| Compound | Symmetry | Case | expt. | Functional | Remark | Result |
|---|---|---|---|---|---|---|
| Li₂SiSe₃ | #9 | - | - | rVV10 | - | computed E_g 2.52 eV |
| nickel (Ni) | #166 | - | Ni (Fm-3m): band gap = 0 eV (a metal, no gap) | vdW-DF-cx | - | computed E_g 0.00 eV |
| Ga2B2P3Sb | R3m | - | - | hybrid DFT (HSE06) | - | computed E_g (direct) 1.336 eV; reciprocal of the direction-averaged inverse hole effective mass 0.246 m_0 |
| CaAuP | #194 | - | volume = 20.47 Å³/atom (diffraction) | DFT (r2SCAN) | - | cell volume per atom 20.8 Å3/atom |
| Mn₄Pt₅ | #139 | - | - | DFT (r2SCAN) | not the ground state | net magnetic moment μ 1.99 μB/atom |
| GaB4AsSb4 | Cm | -3.6% biaxial strain in the (001) plane | - | DFT (r2SCAN) | doubtful | E_strain 33.38 meV atom⁻¹ |
| Ni3Pd3AgBi | Amm2 | spins ferromagnetic | - | hybrid DFT (HSE06) | - | computed E_g 0.00 eV |
| Si₂H₄O₂SSe | #7 | at p = 1 GPa | - | HSE06+D3 | - | computed E_g (direct) 4.552 eV; reciprocal of the direction-averaged inverse hole effective mass 2.514 m_0 |
| YSc₃In₂N₆ | #38 | -3.6% (001) biaxial strain, out-of-plane dimension fixed | - | hybrid DFT (HSE06) | - | computed E_g (direct) 1.959 eV |
| Ca₂LaIn₉ | #123 | - | - | mTASK | - | N(E) within ~0.4 eV of E_F 0.426 states/eV per atom |
| As2SO2 | P1 | P1 order with 67% unlike pairs | - | r²SCAN+D3(BJ) | - | cell volume per atom 20.0 Å3/atom |
| AuCu2Sn4 | R-3m | - | - | DFT-PBEsol | - | cell volume per atom 20.9 Å3/atom |
| SnSc₆Te₁₀ | #166 | under biaxial strain of -1.5% in the (0001) plane | - | HSE06+D3 | - | computed E_g (direct) 1.391 eV; E_strain 3.784 meV atom⁻¹; mean in-plane normal stress in the tension-positive convention -1.308 GPa |
| Na₂SnTe₃ | #36 | - | - | PET-MAD-S 1.6 (machine-learned potential) | - | bulk modulus K 16 GPa |
| Cd₂Hg₂SeTe₃ | #38 | - | - | DFT (r2SCAN) | - | theoretical density 6.670 g/cm³; mean nearest-neighbour distance 2.757 Å; lattice constant a 4.586 Å; lattice parameter b 9.170 Å; c-axis length 12.88 Å; average distance from the Hg site to its 4 nearest neighbors 2.810 Å |
| Sc₃P₂Bi | #194 | -4.5% [0001] uniaxial strain | - | PET-OMat-S (machine-learned potential) | - | E_strain 17.50 meV atom⁻¹; tension-positive uniaxial stress -5.341 GPa |